First-principles data

We ran N12 on HfZrAg (P4/nmm) (remark: without LO-TO splitting) and found that its highest phonon wavenumber at q = 0 (without LO–TO splitting) is 194 1/cm.
When YSc₂Hf₃C₅N (P1) is calculated with PET-OMAD-S (machine-learned potential), the mean atomic volume is 12.7 Å^3/atom.
We ran rSCAN on tin monosulfide (SnS) (P2₁/m) ((001) in-plane biaxial strain of +2%, no out-of-plane cell relaxation) and found that its m_e* is 0.23 mₑ. Experimentally, unstrained SnS (Pnma) has an electron mass of 0.45 m_e (density-of-states, approximate).
We ran HSE06 on In₂Al₅As₆Bi (R3m) and found that its calculated band-gap energy is 0.00 eV.
When mercury sulfide (HgS) (R3m) is calculated with r2SCAN, the mean atomic volume is 26.1 Å^3/atom. When HgS (F-43m) is measured, the volume is 25.05 Å³/atom (diffraction).
When ScGaWO₆ (P3̄1c) is calculated with PET-OMat-S+D3(BJ) (machine-learned potential), the bulk modulus is 170 GPa.
We ran HSEsol on Pd₂Sb (Cmc2₁) and found that its calculated band-gap energy is 0.00 eV.
We ran vdW-DF3-opt1 on MgZnSSe (P2/m) and found that its density of states within about 0.2 eV of the Fermi energy is 0.202 states/eV per atom.
We ran HSE06 on Sr₂Ni₂SnSi₃ (Cm) (-1.5% strain applied along the [100] axis) and found that its mean atomic volume is 19.5 Å^3/atom.
When Lu₂Cu₂SrPbTe₆ (Amm2) is calculated with r2SCAN, the formation energy is -1.08 eV/atom.
We ran optB88-vdW on Ru5RhPt2 (P3m1) (+1.5% uniaxial strain along [11-20]) and found that its density of states within about 0.2 eV of the Fermi energy is 1.054 states/eV per atom.
When triclinic niobium trisulfide (sheared by +4.5% between the [100] and [010] axes) is calculated with r2SCAN+D3(BJ), the energy relative to the unstrained structure is 4.257 meV atom⁻¹ and the shear stress is 1.597 GPa.
We ran CAM-B3LYP on CuAs₂O₆ (P1̄) (under uniaxial strain of -2.4% in the [010] direction, other dimensions fixed) and found that its largest local spin magnetic moment μ_spin is 0.728 μ_B.
When lead telluride (PbTe) (P6₃/mmc) (+1% strain applied along the [0001] axis) is calculated with HSE06, the calculated min. direct gap is 0.565 eV, the median photon energy of the optical transitions is 2.967 eV, the energy relative to the unstrained structure is 0.556 meV atom⁻¹ and the axial stress under uniaxial loading (tensile positive) is 0.514 GPa. Experimentally, unstrained PbTe (rocksalt, Fm-3m) has a smallest direct gap of 0.32 eV (300 K, direct).
When In₄Ga₂Se₅S (P3m1) (P = 6 GPa) is calculated with rev-vdW-DF2, the hole effective mass m_h* harmonically averaged over directions is 0.255 mₑ.
We ran r2SCAN on Ga₄Al₃PAs₆ (R3m) and found that its mass per unit volume is 4.442 g/cm^3, its avg. NN distance r_NN is 2.434 Å, its lattice parameter a is 3.989 Å, its unit cell dimension c is 68.39 Å and its mean bond length between the Ga site and its 4 nearest neighbours is 2.445 Å.
We ran HSE06 on La₃NbO₇ (Cmcm) (+2.4% strain applied along the [010] axis) and found that its lattice parameter a is 11.04 Å, its lattice constant b is 7.754 Å, its unit cell dimension c is 7.751 Å, its mass per unit volume is 6.223 g/cm^3, its avg. NN distance r_NN is 2.160 Å and its minimum first-shell coordination distance d_min of Nb is 1.986 Å. Experimentally, La3NbO7 (Cmcm) has a = 11.167, b = 7.629, c = 7.753 Å (diffraction, on the paper's own axes).
We ran PBEsol on Li3PSe4 (I-42m) and found that its lowest q = 0 optical phonon frequency ν_opt (minus sign if imaginary) is 43.86 1/cm, its average high-frequency dielectric constant is 5.401 and its mean long-wavelength refractive index is 2.324.
When La₂Se₂HF (P6̄m2) is calculated with PBEsol, the lowest q = 0 optical phonon frequency ν_opt (minus sign if imaginary) is 87.36 1/cm, the average high-frequency dielectric constant is 7.424 and the mean long-wavelength refractive index is 2.725.
When NaLiBeGeSe4 (I-4) is calculated with PBEsol, the mean atomic volume is 22.7 Å^3/atom.
We ran LDA on La4CoBi2 (Cmmm) (remark: doubtful: it includes the strain energy of another functional's geometry) and found that its ΔE (vs. I4/mmm phase) is 36.63 meV atom⁻¹.
We ran TM on V₆PdGa (Pm3̄) (remark: doubtful: the cell isn't fully relaxed) and found that its magnetic moment is 0.11 μ_B/atom.
When NbNiSi₃ (Cmmm) is calculated with LDA, the density of states within about 0.2 eV of the Fermi energy is 0.507 states/eV per atom.
We ran HLE16 on Hg₃Zn₄Te₇ (R3m) (R3m configuration, 43% heteroatomic pairs) and found that its hole effective mass m_h* harmonically averaged over directions is 0.212 mₑ.
We ran HSE06 on Ga₄Al₃Sb₄As₃ (Imm2) (remark: doubtful: it includes the strain energy of another functional's geometry) and found that its formation energy is -0.33 eV/atom.
We ran r2SCAN on Y₆PbGe₃Si₄ (P1) (under biaxial strain of -1.5% in the (001) plane) and found that its first-shell Si bond distance (max.) is 2.414 Å and its (001) out-of-plane strain is 1.111 %.
We ran PBEsol on HfPtAu₇ (Imm2) and found that its formation energy is -0.22 eV/atom.
We ran rSCAN on Pb3GeO5 (P-43m) and found that its hole effective mass m_h* harmonically averaged over directions is 0.711 mₑ.
We ran r2SCAN on PbSiC2 (Pmm2) (remark: doubtful) and found that its average Fermi velocity is 7.162 10⁵ m/s.
We ran AM05 on Ag₂CdGeS₄ (I4̄2m) and found that its mean atomic volume is 22.6 Å^3/atom.
We ran r2SCAN on YB12 (Fm-3m) and found that its density of states within about 0.4 eV of the Fermi energy is 0.073 states/eV per atom.
We ran r2SCAN on Y₈Fe₂InGa₅ (I4/mmm) and found that its magnetic moment is 0.18 μ_B/atom.